Calculated properties

[r2SCAN+U] Ba3CeNi2O8 (space group P-3m1): CBM effective mass = 4.60 mₑ
[r2SCAN+U] monoclinic UPbNa2Cl8 (space group #10): shortest U–Cl bond length = 2.64 Å, shortest Na–Cl bond length = 2.71 Å, shortest Pb–Cl bond length = 2.77 Å
[r2SCAN] cubic YTlFr2F6 (space group #225): main component Vzz of the EFG tensor at Fr = 0.00 ×10²¹ V/m², main component Vzz of the EFG tensor at Tl = 0.00 ×10²¹ V/m², main component Vzz of the EFG tensor at Y = 0.00 ×10²¹ V/m², main component Vzz of the EFG tensor at F = 0.83 ×10²¹ V/m², asymmetry parameter of the electric field gradient at F = 0.00
[r2SCAN] AgIr4S8 (space group C2/m), 193Ir Mössbauer spectrum: average isomer shift relative to Ir metal = -0.36 mm/s
[r2SCAN+rVV10] orthorhombic C5H5NO5S (space group #19): mean atomic volume = 9.8 A^3/atom [measured: volume 10.53 Å³/atom (293 K, diffraction)]
[r2SCAN] tetragonal In2NiFeLa6 (space group #107): σ_abs/V for a small spherical nanoparticle in water at λ = 400–700 nm = 18 μm²/μm³, σ_abs/V for a small spherical nanoparticle in water at λ = 700–1350 nm = 6.1 μm²/μm³
[r2SCAN] tetragonal FeBON (space group #129): mean Bader basin volume V_Bader of Fe = 9.5 Å³, mean Bader basin volume V_Bader of B = 1.8 Å³, mean Bader basin volume V_Bader of O = 10.9 Å³, mean Bader basin volume V_Bader of N = 11.0 Å³
[r2SCAN+rVV10] monoclinic C4H4CdN6S4 (space group #15): second-order elastic constant C46 = 2.2 GPa
[r2SCAN+U shifted to the HSE06 gap] monoclinic VGaLiO4 (space group #12): computed optical absorption onset relative to Eg = 0.12 eV, threshold energy for direct absorption of 10 per micrometer = 3.23 eV, absorption coefficient at 589 nm from direct transitions = 0.00 per μm, ideal solar conversion efficiency of a 0.5 micron thick PV cell without phonon-assisted absorption = 7.1 %
[r2SCAN] trigonal Zr3HfC2Se2 (space group #156): CIELAB lightness = 72, a* coordinate in CIELAB color space = 4, b* coordinate in CIELAB colour space = 10, C* value in CIELAB color space = 11
[r2SCAN+U] CsMnGaF6 (space group Imma): me*[100] = 0.51 mₑ, electron effective mass me* along the c direction = 0.53 mₑ, conduction-band effective mass along b = 0.53 mₑ
[HSE06] SrBi2ZrO6 (space group R3): computed electronic band gap = 4.22 eV
[r2SCAN+U] triclinic MgFeVP4O14 (space group #1): mean Bader charge on magnesium atoms = 1.79 e, mean Bader charge on iron atoms = 2.08 e, mean Bader charge on vanadium atoms = 2.06 e, mean Bader charge on phosphorus atoms = 3.88 e, mean Bader charge on oxygen atoms = -1.53 e
[r2SCAN] monoclinic InLiNa2F6 (space group #14): mean atomic volume = 12.0 A^3/atom
[r2SCAN shifted to the HSE06 gap] monoclinic PdHg2AgF8 (space group #10): refractive index at 38° from [001] at a wavelength of 589 nm = 2.10, refractive index at 589 nm in a direction 39° from the a axis = 2.21, RI at 589 nm (along b) = 2.41
[r2SCAN shifted to the HSE06 gap] YSF (space group R-3m): ordinary index no at 589 nm (E ⊥ c) = 2.15, RI at 589 nm (along c) = 2.25
[r2SCAN shifted to the HSE06 gap] Ag2PdF5 (space group C2/c): zero-frequency electronic refractive index = 2.01, high-frequency relative permittivity = 4.05, n(589 nm) = 2.22, zero-frequency electronic birefringence Δn(0) = 0.330, 589 nm birefringence = 0.636, V-number = 4.4
[r2SCAN] monoclinic Mg2BiO4 (space group #12): interband imaginary permittivity ε″ at 0.5 eV = 0.00, interband imaginary permittivity ε″ at 0.75 eV = 0.00, interband imaginary permittivity ε″ at 1 eV = 0.00, interband imaginary permittivity ε″ at 1.25 eV = 0.00, interband imaginary permittivity ε″ at 1.5 eV = 0.00, interband imaginary permittivity ε″ at 2 eV = 0.00
[r2SCAN] monoclinic AlCuNi3Y (space group #10): bare conduction-electron plasma energy Ep = 4.67 eV, minimum Drude plasma frequency over polarization directions = 4.20 eV, ħω of the lowest plasmon = 14.06 eV, LSPR quality factor −ε′/ε″ (λ = 633 nm) = 0.46, absorptance averaged over the solar spectrum in the opaque limit = 34 %, visible light transmittance of a 10 nm film = 28 %
[r2SCAN] Hf2NbGa (space group P4/mmm): PDOS(EF) of hafnium 5d orbitals per eV per atom of Hf = 0.85, PDOS(EF) of niobium 4d orbitals per eV per atom of Nb = 1.32, PDOS(EF) of gallium 4s orbitals per eV per atom of Ga = 0.018, PDOS(EF) of gallium 4p orbitals per eV per atom of Ga = 0.46
[r2SCAN+rVV10] tetragonal Bi4Mg2SrBa (space group #107): Sr quadrupolar coupling constant CQ (absolute value) = 5.01 MHz, highest zero-field quadrupole resonance frequency of the Sr nuclei = 0.835 MHz, main component Vzz of the EFG tensor at Mg = 0.07 ×10²¹ V/m², asymmetry parameter of the electric field gradient at Mg = 0.75, Mg quadrupolar coupling constant CQ (absolute value) = 0.316 MHz, highest zero-field quadrupole resonance frequency of the Mg nuclei = 0.087 MHz
[r2SCAN shifted to the HSE06 gap] tetragonal Cd2PbF8 (space group #121): zero-frequency electronic refractive index = 1.64, high-frequency relative permittivity = 2.70, n(589 nm) = 1.67, zero-frequency electronic birefringence Δn(0) = 0.005, 589 nm birefringence = 0.004, V-number = 29
[r2SCAN+U] Ba5Cr5O14 (space group C2/m): second-order elastic constant C46 = -1.4 GPa
[r2SCAN] parsonsite (Pb2UO10P2): second-order elastic constant C44 = 14.8 GPa, second-order elastic constant C55 = 30.1 GPa, second-order elastic constant C66 = 17.4 GPa, second-order elastic constant C14 = -2.9 GPa, second-order elastic constant C15 = -2.9 GPa, second-order elastic constant C16 = -4.6 GPa